| crystal | space group | case | experimental value | functional | result |
|---|---|---|---|---|---|
| beta-HgS | F-43m | - | a = 5.851 Å (β, single crystal), density 7.712 g/cm³ (metacinnabar, X-ray) | DFT (r2SCAN) | lattice constant a 5.929 Å; density 7.415 g/cm³; mean distance to the nearest neighbour 2.567 Å; mean distance from Hg to its 4 nearest neighbours 2.567 Å |
| Cd2Mg2S3Te | Cmmm | - | - | DFT-PBEsol | lattice constant a 7.780 Å; lattice constant b 11.02 Å; lattice constant c 3.865 Å; density 4.982 g/cm³; mean distance to the nearest neighbour 2.693 Å |
| magnesium oxide | P4_2/mnm | -1% uniaxial strain along [110] | unstrained MgO (periclase, Fm-3m): density 3.56 g/cm³ (synthetic) | DFT (r2SCAN) | lattice constant a 5.462 Å; lattice constant c 3.278 Å; density 2.737 g/cm³; mean distance to the nearest neighbour 1.947 Å; shortest distance from Mg to its first shell of neighbours 1.944 Å; longest distance from Mg to its first shell of neighbours 1.989 Å |
| aluminum niobate | P2/c | +1% biaxial strain in the (100) plane | - | DFT (r2SCAN) | lattice constant a 4.499 Å; lattice constant b 5.504 Å; lattice constant c 4.915 Å; density 5.019 g/cm³; mean distance to the nearest neighbour 1.896 Å; shortest distance from O to its first shell of neighbours 1.887 Å |
| SrPt3P | P4mm | - | - | DFT-PBEsol | lattice constant a 4.079 Å; lattice constant c 5.386 Å; density 13.04 g/cm³; mean distance to the nearest neighbour 2.444 Å |
| Ni3CoLa4Ca2 | Cm | - | - | DFT (r2SCAN) | lattice constant a 8.124 Å; lattice constant b 7.750 Å; lattice constant c 8.671 Å; density 5.448 g/cm³; mean distance to the nearest neighbour 2.860 Å; β of the conventional cell 103.5 ° |
| Mg2GeSe4 | Fd-3m | - | - | DFT (r2SCAN) | lattice constant a 10.89 Å; density 4.498 g/cm³; mean distance to the nearest neighbour 2.490 Å; shortest distance from Ge to its first shell of neighbours 2.409 Å; longest distance from Ge to its first shell of neighbours 2.409 Å |
| cadmium diarsenide | I4_122 | +1.6% uniaxial strain along [001] | unstrained CdAs2 (I4122): a = 7.954, c = 4.678 Å; unstrained CdAs2 (tetragonal, I4122): density 5.88 g/cm³ | hybrid DFT (HSE06) | lattice constant a 8.015 Å; lattice constant c 4.783 Å; density 5.669 g/cm³; mean distance to the nearest neighbour 2.537 Å; shortest distance from Cd to its first shell of neighbours 2.736 Å; longest distance from Cd to its first shell of neighbours 2.736 Å |
| HfTi4S4Se6 | P3m1 | -1.2% uniaxial strain along [1-100] | - | r²SCAN+D3(BJ) | lattice constant a 3.501 Å; lattice constant c 29.77 Å; density 5.071 g/cm³; mean distance to the nearest neighbour 2.500 Å; shortest distance from Se to its first shell of neighbours 2.533 Å; longest distance from Se to its first shell of neighbours 2.623 Å |
| Au5Ta | C2/m | +1.5% biaxial strain in the (001) plane | - | DFT (r2SCAN) | lattice constant a 12.50 Å; lattice constant b 2.918 Å; lattice constant c 6.047 Å; density 18.17 g/cm³; mean distance to the nearest neighbour 2.852 Å; shortest distance from Ta to its first shell of neighbours 2.841 Å |
| Pd4Se | P-42_1c | +2.4% uniaxial strain along [001] | unstrained Pd4Se (P-421c): a = 5.23, c = 5.643 Å, density 10.74 g/cm³ (pycnometry) | DFT (r2SCAN) | lattice constant a 5.222 Å; lattice constant c 5.827 Å; density 10.55 g/cm³; mean distance to the nearest neighbour 2.459 Å; shortest distance from Se to its first shell of neighbours 2.459 Å; longest distance from Se to its first shell of neighbours 2.532 Å |
| GaSbSe | Pm | - | - | r²SCAN+D3(BJ) | lattice constant a 6.314 Å; lattice constant b 3.909 Å; lattice constant c 7.375 Å; density 5.117 g/cm³; mean distance to the nearest neighbour 2.510 Å; mean distance from Ga to its 4 nearest neighbours 2.511 Å |